First-principles data

MS2 predicts that the (110) surface of zinc-blende SnC (space group F-43m) (9.0 Å film, hydrogen-capped) has an ionization potential of 4.66 eV.
MACE-MPA-0 (machine-learned potential) predicts that a neutral vacant Se site (Va_Se) in WNbS2Se2 (space group P-6m2) (relative to the pure elements, supercell of 24 atoms) (remark: doubtful: it includes the strain energy of another functional's geometry) has a formation energy of 2.14 eV.
HSE06@PBE predicts that a sheet of Hf3S5Se (space group R3) (2 layers) has a theoretical band gap of 1.99 eV. Measurements on bulk Hf3S5Se (alloy, P-3m1) find a band gap of 1.73 eV (300 K, optical absorption edge).
HSE06@PBE gives a neutral vacant S site (Va_S) in InTlS2-II (space group R-3m) (28-atom simulation cell) a theoretical widest gap near the Fermi level of 0.592 eV and a theoretical gap between filled and empty levels of 0.592 eV. Experiment gives undoped InTlS2 (C2/c) a band gap of 2.2 eV (indirect).
vdW-DF-C09 gives ordered Hf0.5Ti0.5Si2(010) (space group Amm2) (film 5.4 angstroms in thickness) a work function of 4.35 eV.
LDA predicts that Cl-site Te (Te_Cl) (site 3 of 3) in AgNa4Cl5 (space group C2/m) (1 out of 15) has a theoretical widest gap near the Fermi level of 1.808 eV and a theoretical gap between filled and empty levels of 0.035 eV.
PBE predicts that rock-salt SrS(110) (film 6.4 angstroms in thickness) has an electron affinity of 2.42 eV.
rev-vdW-DF2 predicts that a free-standing 2D crystal of NiMnTe2 (space group R3m) (4 monolayers) has a net magnetic moment of 0.85 μB per atom.
HSE06@PBE gives orthorhombic MgSiN2(010) (film 16.2 angstroms in thickness) (remark: doubtful: the k-points may have missed a band edge, or a crossing of bands) an ionization potential of 6.43 eV.
PBE+D3(BJ) gives a free-standing 2D crystal of InCuTe2 (space group P-4m2) (5 monolayers) a mean distance to the nearest neighbour of 2.798 Å, a height between the outermost atoms of 27.34 Å and a mean spacing of the layers of 5.926 Å.
PBEsol predicts that a neutral Ag-on-Al antisite (Ag_Al) in AlAg (space group R-3m) (32-atom simulation cell) has a mean outward shift of the defect site's first shell of neighbours of 0.022 Å and a largest shift of a host atom of 0.069 Å.
WC gives Sn2GeSi9 (space group Cm) (remark: doubtful: it includes the strain energy of another functional's geometry) a formation energy of 0.09 eV per atom.
PBEsol gives a neutral Ga interstitial (Ga_i) in ordered In0.5GaAl0.5Se3 (space group R3) (relative to the pure elements, supercell of 30 atoms) a formation energy of -0.23 eV.
PBE predicts that delafossite InCuO2(11-20) (film 10.1 angstroms in thickness) has an electron affinity of 4.42 eV.
r2SCAN predicts that SrNa2GeS4 (space group I-42m) has a highest zone-centre vibration of the computed cell of 385.4 cm⁻¹.
PBEsol predicts that a neutral C vacancy (site 3 of 5) in SnSi4C5 (space group Cm) (30-atom cell, from the pure elements) has a formation energy of 4.47 eV.